Computed values

| Compound | Space group | Case | Functional | Result | experiment |
|---|---|---|---|---|---|
| Cs2SnCl3I3 | R3m | - | SevenNet-l3i5+D3(BJ) (machine-learned potential) | lowest ω_opt(Γ) (< 0 if imaginary) 13.09 cm^-1 | - |
| ordered SnS0.5Se0.5 | - | two-dimensional crystal, uniaxially strained in-plane by +0.8%, normal to a shortest lattice vector | PBE | conduction band minimum below the vacuum level 3.4 eV | - |
| KLaTi2O6 | Amm2 | - | HSE06 | computed electronic band gap 3.4 eV | - |
| NaP2BiSe6 | P21 | +0.5% biaxial strain in the (001) plane | PBE | directionally averaged hole effective mass (harmonic mean) 1.284 m_e; energy relative to the unstrained structure 0.105 meV atom⁻¹; average of the two in-plane principal stresses (tension taken as positive) 0.167 GPa | - |
| trigonal W3VS5Se3 | P3m1 | - | PBE | N(E) within ~0.4 eV of E_F 0.148 states/eV per atom; spin polarization near the Fermi level -21.53 %; highest spin magnetic moment among all atomic sites 0.930 μB | - |
| GaS | - | two-dimensional crystal, strained -1.2% along both in-plane axes | PBE | lowest ω_opt(Γ) (< 0 if imaginary) 69.37 cm^-1 | - |
| Ge2Ga2Te5 | P-3m1 | at 2 GPa | LDA (VWN) | density of states at the Fermi energy 0.392 states/eV per atom | - |
| orthorhombic Re3B | Cmcm | - | WC | N(E) within ~0.2 eV of E_F 0.559 states/eV per atom | - |
| trigonal ordered Cd0.75Zn0.25Se | P3m1 | [11-20]–[1-100] shear strain: +1.5% | WC | conduction-band effective mass 0.07 m_e | - |
| trigonal PbTi2SiO8 | P3m1 | under 2 GPa pressure | LDA | volume 23 Å^3/atom | - |
| trigonal CuInS2 | P3m1 | - | PBEsol | volume 21 Å^3/atom | CuInS2 (I-42d): volume = 21.04 Å³/atom (diffraction) |
| GaAl5N6 | Amm2 | - | PET-MAD-S 1.6 (machine-learned potential) | incompressibility 205 GPa | - |